First-principles data

In2GaP3 [Cm]
functional: LDA
volume: 23.1 Å³/atom

trigonal SrGe2, (11-20) surface plane, slab thickness = 8.2 Å
functional: HSE06
remark: doubtful: the k-mesh, or the interpolation on it, may be too coarse
work function: 3.43 eV

In2Ni3Sb2 [C2/m], (001) surface plane, slab thickness = 5.1 Å
functional: WC
density of states within about 0.2 eV of the Fermi level: 0.616 states/eV per atom

GeSb2Se2Te2 [Cm], two-dimensional crystal, 1-layer
functional: rVV10
energy of formation: -0.09 eV/atom

HfZrO4 [Pmmn], (100) surface, 5.3 Å film
functional: LDA
mean distance to the nearest neighbour: 2.071 Å
distance between the film's outermost nuclei: 3.662 Å
shortest distance between two atoms: 2.008 Å

Si7Ge [P-43m]
functional: PET-OMAD-S (machine-learned potential)
highest zone-centre vibration of the computed cell: 494.4 cm⁻¹
energy of mixing from Ge and Si in the Fd-3m structure: 4.167 meV/atom

InGaSe2 [P-3m1]
functional: rev-vdW-DF2
volume: 27.4 Å³/atom

Ni2IrCoSi8 [R-3m]
functional: MACE-MPA-0 (machine-learned potential)
shear modulus (Hill average): 47.61 GPa
Young's modulus (Hill average): 131.0 GPa
elastic constant C11: 229.2 GPa
elastic constant C12: 137.2 GPa
elastic constant C13: 145.4 GPa
elastic constant C33: 276.9 GPa

TiS [P-6m2]
functional: PBE
energy of formation: -1.49 eV/atom
observed: TiS (P63/mmc): formation enthalpy = -65 kcal/mol (298 K)

ordered ZnSe0.5S0.5 [P-4m2], neutral lithium in an interstitial position, biaxially strained by +2% in the (001) plane, cell of 32 atoms
functional: PBE
calculated widest gap near the Fermi level: 1.804 eV
calculated gap between filled and empty levels: 0.000 eV

SnGeO4 [P-421m], (100) surface, 6.9 Å film
functional: PBE0@PBE
calculated band gap: 4.12 eV

Cu [Fm-3m], neutral Cu vacancy, 27-atom cell
functional: PBE
density of states within about 0.4 eV of the Fermi level: 0.283 states/eV per atom

fluorite-type Al2Pt, neutral aluminum-on-platinum antisite, 48-atom simulation cell, Al-rich chemical potentials
functional: LDA
remark: doubtful: it includes the strain energy of another functional's geometry
defect formation energy: -0.05 eV

MgV2O6 [C2/m], (110) surface, 6.5 Å film
functional: PBE
ionization energy: 7.48 eV

Cd2HgSeTe2 [P3m1], (11-20) surface, 6.7 Å film
functional: HSE06
calculated band gap: 1.94 eV

AlTaHfC [P-3m1], neutral aluminum-on-tantalum antisite, pure-element reservoirs, 32-atom supercell
functional: PBE
defect formation energy: 1.85 eV

2H-WSe2 [P63/mmc], neutral W vacancy, 24-atom cell, Se-rich
functional: PBE
remark: doubtful: it includes the strain energy of another functional's geometry
defect formation energy: 2.95 eV

α-BiLi
functional: WC
remark: doubtful
density of states within about 0.2 eV of the Fermi level: 0.321 states/eV per atom

InTe [P63/mmc], two-dimensional crystal, thickness of 3 layers
functional: PBE+D2
electron affinity: 4.23 eV

alpha-Si3N4 [P31c], Bi substituting for Si (site 2 of 2), 1 in 12
functional: PET-OMat-S (machine-learned potential)
substitution energy: 7.85 eV

TiTaNbC3 [I4mm], (110) surface, 8.8 Å film
functional: PBEsol
work function: 3.80 eV

CoFeB [Fmmm]
functional: PBEsol
energy of formation: -0.33 eV/atom

CrB4 [Immm], (110) surface plane, slab thickness = 9.6 Å
functional: BLYP
remark: doubtful
work function: 4.90 eV

BN [P-6m2], sheet, 1 layer
functional: HSE06@PBE
calculated smallest direct gap: 6.092 eV
observed: BN (hexagonal (h-BN), P63/mmc): smallest direct gap = 6.45 eV (film, doped, 300 K, photocurrent excitation spectroscopy)